{"compound": "Ti2WAl3", "space_group": "R-3m", "method": "r2SCAN+SOC", "near-Fermi-level density of states (DOS, window half-width ≈ 0.2 eV) [states/eV per atom]": 0.669}
{"compound": "triclinic Cu₂CdSiS₂TeSe", "space_group": "P1, triclinic", "method": "HSE", "ω_max(Γ) of the simulation cell [cm-1]": 491.6, "E_mix (ref. Cu₂CdSiS₂Se₂ and Cu₂CdSiS₂Te₂, both C2) [meV atom⁻¹]": 6.186}
{"compound": "orthorhombic RuAl₇", "space_group": "Pmmm, orthorhombic", "method": "r²SCAN", "volume [Å^3/atom]": 15.1}
{"compound": "monoclinic Sn₃PbS₃Se", "space_group": "Cm, monoclinic", "method": "r²SCAN", "remark": "doubtful: the gap is so narrow that the bands may be inverted", "m_h* (harmonic average over directions) [m₀]": 0.154}
{"compound": "monoclinic Al₃BN₂Sb₂", "space_group": "Cm, monoclinic", "method": "LDA", "near-Fermi-level density of states (DOS, window half-width ≈ 0.2 eV) [states/eV per atom]": 0.226}
{"compound": "Li6S2Se", "space_group": "I4/mmm", "method": "optB88-vdW", "remark": "doubtful", "electron band mass [m₀]": 0.42}
{"compound": "trigonal La₃GeTe₂", "space_group": "P-3m1, trigonal", "method": "LDA", "near-Fermi-level density of states (DOS, window half-width ≈ 0.2 eV) [states/eV per atom]": 0.445}
{"compound": "AuCdGaTe3", "space_group": "Cm", "method": "r²SCAN", "volume [Å^3/atom]": 31.8}
{"compound": "hexagonal LaPdSn", "space_group": "P-62m, hexagonal", "system": "[11-20] axis strained by +4.5%, remaining dimensions unchanged", "method": "WC", "near-Fermi-level density of states (DOS, window half-width ≈ 0.2 eV) [states/eV per atom]": 0.317}
{"compound": "MoTaSe4", "space_group": "P-6m2", "method": "vdW-DF-C09", "E_form [eV atom⁻¹]": -0.72}
{"compound": "monoclinic BaCO3", "space_group": "P21/m", "method": "GGA-PBEsol", "average high-frequency dielectric constant": 2.849, "long-wavelength index of refraction (isotropic average)": 1.688, "measured": "BaCO3 (aragonite type, Pnma): refractive index = 1.62 (average over the principal directions)"}
{"compound": "Hf3SnS8", "space_group": "P2", "method": "r²SCAN", "average S-site bond length (3 nearest neighbors) [Å]": 2.546}
{"compound": "InAl2N3", "space_group": "I-4m2", "system": "-0.5% biaxial strain in the (001) plane", "method": "revPBE0", "computed smallest valence-to-conduction band gap at the same k-point [eV]": 3.683}
{"compound": "orthorhombic CsRbNa₂Ti₂O₆", "space_group": "Amm2, orthorhombic", "method": "GGA-PBEsol", "G_VRH [GPa]": 22.49, "modulus of elasticity (Hill average) [GPa]": 60.31, "ω_max(Γ) of the simulation cell [cm-1]": 798.1, "Poisson's ratio from the Hill-averaged bulk and shear moduli": 0.341, "aggregate compressional wave velocity V_P [km/s]": 4.733, "isotropic aggregate V_S [km/s]": 2.326}
{"compound": "CaSiTeO6", "space_group": "P-6c2", "method": "GGA-PBEsol", "minimum optical phonon frequency ω_min at the Γ point (imaginary modes negative) [cm-1]": 61.42, "average high-frequency dielectric constant": 3.489, "long-wavelength index of refraction (isotropic average)": 1.868, "birefringence n_∥ − n_⊥ relative to the optic axis": -0.179}
{"compound": "Cs2BrIF2", "space_group": "I4mm", "method": "HSE", "ω_max(Γ) of the simulation cell [cm-1]": 276.2}
{"compound": "B3 MgTe", "method": "HSE", "computed band gap E_g [eV]": 3.24, "measured": "band gap = 3.67 eV (2 K)"}
{"compound": "CsKNa2Se2", "space_group": "P4mm", "method": "r2SCAN0", "computed band gap E_g [eV]": 3.84}
{"compound": "tetragonal Mg₃Sc₂Fe", "space_group": "P4/mmm, tetragonal", "method": "r2SCAN-L", "near-Fermi-level density of states (DOS, window half-width ≈ 0.2 eV) [states/eV per atom]": 0.442}
{"compound": "triclinic ordered MgAs₀.₅P₃.₅", "space_group": "P1, triclinic", "system": "-2% (001) biaxial strain", "method": "GGA-PBEsol", "minimum optical phonon frequency ω_min at the Γ point (imaginary modes negative) [cm-1]": 113.3}
{"compound": "rhombohedral HfSiCSn", "space_group": "R3m, rhombohedral", "method": "AM05", "volume [Å^3/atom]": 18.3}
{"compound": "3R-LaCuO₂", "system": "+2.4% (0001) biaxial strain", "method": "r2SCAN+D3(BJ)-ATM+SOC", "strain energy per atom [meV atom⁻¹]": 10.75, "direction-averaged in-plane stress σ_ip (positive for tension) [GPa]": 3.902}
{"compound": "tetragonal Hf₄NiAl", "space_group": "I422, tetragonal", "method": "LDA", "E_form [eV atom⁻¹]": -0.27}
{"compound": "orthorhombic ZrTe", "space_group": "Pnma, orthorhombic", "system": "lattice fixed to that of TiTe", "method": "PET-OMat-S (machine-learned potential)", "remark": "without LO-TO splitting", "maximum zone-center phonon frequency (no LO-TO splitting) [cm-1]": 267}